Computed values

We ran PBE+U on HfGeO4 (P-4m2) and found that its conduction-band effective mass is 0.24 mₑ.
When O3-NaCrO2 (R-3m) is calculated with DFT (PBEsol) (remark: not the ground state), the crystallographic density D_x is 4.375 g cm⁻³, the mean nearest-neighbor separation is 2.093 angstrom, the lattice parameter a is 2.986 angstrom, the cell parameter along the c axis is 15.78 angstrom and the mean bond length between the O site and its 3 nearest neighbours is 2.007 angstrom. In the lab, it shows a = 2.975, c = 15.968 Å.
We ran DFT (PBEsol) on tetragonal Ba2HfZrO6 (P4/mmm) and found that its ΔE_f is -3.44 eV per atom.
We ran DFT (PBE) on orthorhombic ZrVW (Imma) (biaxial ε_∥ = -1.2%, (010) plane) and found that its maximum first-shell bond length around zirconium is 3.273 angstrom and its strain perpendicular to the (010) plane is 1.418 %.
When HfNb2O6 (C222) is calculated with MACE-MPA-0 (machine-learned potential), the average volume per atom is 24.5 Å³ per atom.
We ran DFT (r2SCAN) on SrMg2 (I4/mmm) (remark: doubtful: it includes the strain energy of another functional's geometry) and found that its relative energy E_rel (reference: P63/mmc structure) is 96.84 meV per atom.
We ran rigid-ion Morse (force field) on 9R-BaGeO3 (remark: without LO-TO splitting) and found that its top zone-centre optical mode is 882 cm⁻¹.
We ran DFT (PBE) on tetragonal ScAlN2 (P4/mmm) and found that its lowest zone-centre optic mode frequency (negative when imaginary) is 152.3 cm⁻¹.